Simulation summary

With DFT (PBEsol), we obtain for Au₂In (Cmcm) (at the lattice parameters of Li₂In) a theoretical bandgap energy of 0.00 eV. With hybrid DFT (HSE06), we obtain for CaMgTe₂ (R-3m) (-3.6% biaxial strain parallel to (0001), zero out-of-plane strain) a theoretical bandgap energy of 2.22 eV. With hybrid DFT (HSE06), we obtain for Pb4CGe3 (P-4m2) a theoretical bandgap energy of 0.00 eV. With EV93, we obtain for SrCa₂As₂ (P-3m1) a theoretical bandgap energy of 1.86 eV. Calculations on Al₂B₂AsP₃ (Pm) with hybrid DFT (HSE06) yield a theoretical bandgap energy of 1.33 eV. With hybrid DFT (HSE06), we obtain for CdHgS2 (C2) (+2.4% biaxial strain in the (010) plane) a theoretical bandgap energy of 1.61 eV. With hybrid DFT (HSE06), we obtain for Ba3Ca (Pm-3m) (on the lattice of Ba3Sr) a theoretical bandgap energy of 0.00 eV. With DD-r2SCANH, we obtain for Ga5AlAs6 (P3m1) a theoretical bandgap energy of 1.51 eV. With hybrid DFT (HSE06), we obtain for Mg3Y6Al2In (Immm) (+3% shear strain between [010] and [001]) a theoretical bandgap energy of 0.00 eV. With BLYP, we obtain for V2TaSn (Cmcm) (-2.25% biaxial strain in the (001) plane, other dimensions held) a theoretical bandgap energy of 0.00 eV. With N12-SX, we obtain for CsRbAl₂S₄ (C2) a theoretical bandgap energy of 4.53 eV. With rev-vdW-DF2, we obtain for Sn₅PbC₄Ge₂ (P1) a theoretical bandgap energy of 0.00 eV. With LC-ωPBE, we obtain for Sc₄SeS₃Cl₄ (Fmm2) a theoretical bandgap energy of 7.72 eV. Calculations on Fe₃AlGe₂ (Cmmm) with DFT (PBEsol) yield a theoretical bandgap energy of 0.00 eV. With hybrid DFT (HSE06), we obtain for GeSi₂ (I-4m2) (-3% isotropic strain within the (001) plane) a theoretical bandgap energy of 0.76 eV. With DFT (r2SCAN), we obtain for CaCd₂ZnSe₄ (R3m) (at p = 1 GPa) a theoretical bandgap energy of 1.34 eV. Measurements on Ga0.2In0.8P (alloy, F-43m) find a band gap of 1.54 eV (single crystal, 300 K, direct, absorption). With DFT (PBEsol), we obtain for In4GaP5 (I-4) a theoretical bandgap energy of 0.76 eV. Measurements on unstrained FeGe (hexagonal kagome (CoSn type), P6/mmm) find a band gap of 0 eV (metallic, no gap). With HISS, we obtain for B35 FeGe (+3% isotropic strain within the (10-10) plane) a theoretical bandgap energy of 0.00 eV. Calculations on EuVNiAs₂ (I-4m2) with hybrid DFT (HSE06) yield a theoretical bandgap energy of 0.00 eV. Calculations on Li₂HgSiSe₂Te₂ (Fmm2) (applied [010]–[100] shear of +3.6%) with optB88-vdW yield a theoretical bandgap energy of 0.50 eV. In the lab, LiO (P63/mmc) shows an optical gap of 3.0 eV (powder, 295 K, UV/Vis diffuse reflectance). With DD-RSH-CAM, we obtain for hexagonal LiO (P63/mmc) a theoretical bandgap energy of 7.00 eV. With DFT (LDA), we obtain for HgCd₃STe₃ (R3m) a theoretical bandgap energy of 0.00 eV. With hybrid DFT (HSE06), we obtain for AgInTe₂O₈ (C2/m) (+1.5% isotropic strain within the (001) plane) a theoretical bandgap energy of 1.92 eV. Calculations on Ba2YAlO5 (Imma) with SCAN0 yield a theoretical bandgap energy of 5.53 eV.